First-principles data

## ferroelectric sodium nitrite
HSE06@PBE results
theoretical energy gap: 4.43 eV
measured: optical gap 3.14 eV (293 K)

## GeN4Si2 (P2_1/m), -1.5% equibiaxial strain in (001)
PET-OMat-S (machine-learned potential) results
strain energy: 6.372 meV atom⁻¹
mean in-plane normal stress in the tension-positive convention: -6.215 GPa

## Ge3MnS2Se2 (Imm2), +3% (001) biaxial strain, out-of-plane dimension fixed
LDA results
largest single-site spin moment (m_max): 4.740 μ_B

## Cr6Ge6Y (P6/mmm)
PBEsol results
D(E) averaged from about 0.4 eV below to about 0.4 eV above EF: 0.803 states/eV per atom

## LFP (LiFePO4) (I-4), spins antiparallel between neighbouring (110) planes
PBE results
largest single-site spin moment (m_max): 3.511 μ_B
ΔE relative to the FM-initialized calculation: -5.14 meV per Fe atom
measured: LiFePO4 (olivine, Pnma): ordered moment 3.93 μB (single crystal, for Fe, 10 K, single-crystal neutron diffraction)

## BiFeI (Pmn2_1)
r2SCAN results
remark: doubtful: the average over energy may be far from the value at the Fermi level itself, and can even change the other way
D(E) averaged from about 0.2 eV below to about 0.2 eV above EF: 0.422 states/eV per atom
spin polarisation of the electronic states near the Fermi level: -11.70 %

## Ba2Ge2MgO7 (P-42_1m)
rigid-ion Morse (force field) results
volume: 16.9 Å3/atom

## theta-aluminum oxide, under uniaxial strain of +1% in the [001] direction
PBEsol results
lowest zone-center optical phonon frequency (negative if imaginary): 188.0 1/cm
ε∞ (isotropic average): 3.200
orientationally averaged refractive index in the long-wavelength limit: 1.789
measured: unstrained Al2O3 (phase not stated): electronic permittivity 3.13 (square of refractive index); unstrained Al2O3 (sapphire, R-3c): refractive index 1.769 (at 589.3 nm, 293 K)